chalcopyrite CuAlTe2: calculated and measured properties

Lattice constant c: calculated: LDA 11.84 Å; vdW-DF-cx 11.98 Å; LAK 12.18 Å; PBE 12.11 Å; revPBE 12.19 Å; HSEsol 11.89 Å; RPBE 12.23 Å; HSE06 12.01 Å; optB88-vdW 12.1 Å; PBEsol 11.95 Å; r2SCAN 12 Å; rev-vdW-DF2 12.04 Å; vdW-DF3-opt2 12.02 Å; PBE0 11.99 Å | lab: 11.8 Å (chalcopyrite, 298 K); 11.77 Å (chalcopyrite, 298 K)
Lattice constant a: calculated: vdW-DF-cx 6.029 Å; r2SCAN 6.042 Å; rVV10 6.126 Å; LDA 5.936 Å; AM05 6.017 Å; revTPSS 6.024 Å; PBE 6.096 Å; PBEsol 6.001 Å; MS2 5.993 Å; optB86b-vdW 6.058 Å; SCAN 6.016 Å; vdW-DF3-opt2 6.053 Å; HSE06 6.071 Å; PBE0 6.071 Å | lab: 5.976 Å (chalcopyrite, 298 K); 5.93 Å; 5.96 Å (experimental value quoted from Hahn et al.); 6.023 Å (chalcopyrite, 300 K, X-ray powder diffraction)
Lattice thermal conductivity at 300 K: calculated: PET-MAD-S 1.6 (machine-learned potential) 10.65 W/(m K); Boltzmann equation in PET-OMAD (on a structure that the potential relaxed and DFT didn't), by the Boltzmann equation in a learned potential 9.3 W/(m K); PBEsol 12.36 W/(m K); PET-OMat-S (machine-learned potential) 6.773 W/(m K); Boltzmann equation in PET-MAD, on a structure that the potential relaxed and DFT didn't, by the Boltzmann equation in a learned potential 10.54 W/(m K); Boltzmann equation in r²SCAN+rVV10 10.94 W/(m K); r2SCAN 10.14 W/(m K); Boltzmann equation in PBEsol 11.73 W/(m K); r²SCAN+rVV10 11 W/(m K); Boltzmann equation in PET-MAD (on a structure that the potential relaxed and DFT didn't), by the Boltzmann equation in a learned potential 10.4 W/(m K); Boltzmann equation in the hybrid HSE06, by the Boltzmann equation in HSE06 8.39 W/(m K); Boltzmann equation in r²SCAN 9.8 W/(m K); Boltzmann equation in the hybrid HSE06 8.39 W/(m K); PET-OMAD-S (machine-learned potential) 9.728 W/(m K) | lab: 0.032 W/(cm K), or 3.2 W/(m K) (thermal conductivity, chalcopyrite); 5.6 W/(m K) (thermal conductivity, 300 K, less the electrons' part); 0.0325 W/(cm K), or 3.25 W/(m K) (thermal conductivity, chalcopyrite)
Density: calculated: r²SCAN+rVV10 5.31 g/cm³; r2SCAN 5.24 g/cm³; PBEsol 5.334 g/cm³; HSE06+D3 5.46 g/cm³; PBE 5.11 g/cm³; HSEsol 5.35 g/cm³; B3LYP 4.94 g/cm³; HSE06 5.19 g/cm³; r²SCAN+D4 5.3 g/cm³; r²SCANh 5.25 g/cm³ | lab: 5.5 g/cm³ (chalcopyrite)
Band gap: calculated: PBEsol 1.14 eV; LDA 1.20 eV; AM05 1.16 eV; PBE 1.01 eV; SOGGA 1.20 eV; GLLB-SC 2.43 eV; optB86b-vdW 1.09 eV; HSE06 2.21 eV; LAK 1.58 eV; r²SCANh 2.29 eV; r²SCAN0, on the r²SCAN+rVV10 structure 3.12 eV; mBJ 1.87 eV; revPBE 0.97 eV; PBE0 2.83 eV | lab: 2.06 eV (approximate); 2.18 eV (single crystal, 80 K, absorption edge from transmission and reflection)
Thermal expansion at 300 K: calculated: PET-OMAD-S (machine-learned potential) 6.831 10⁻⁶/K; r2SCAN 9.8 10⁻⁶/K; PBEsol 6.791 10⁻⁶/K; fully quasi-harmonic phonons in HSE06 (with r²SCAN's k-mesh correction) 10.3 10⁻⁶/K; first-order quasi-harmonic phonons in HSE06 (with r²SCAN's k-mesh correction) 9.7 10⁻⁶/K; r²SCAN+rVV10 8 10⁻⁶/K; PBEsol, quasi-harmonic to first order 7.6 10⁻⁶/K; r²SCAN, quasi-harmonic to first order 9.3 10⁻⁶/K | lab: 9.13 10⁻⁶/K (chalcopyrite, powder, 298 K, average over directions, (2a+c)/3, X-ray diffraction)
Debye temperature: calculated: BEEF-vdW 232.8 K; PBEsol 242.2 K; PET-OMAD-S (machine-learned potential) 222.7 K; r²SCAN+rVV10 250 K; HSE06 245.2 K; PET-OMat-S (machine-learned potential) 223.7 K; r2SCAN 251.8 K | lab: 303 K (chalcopyrite)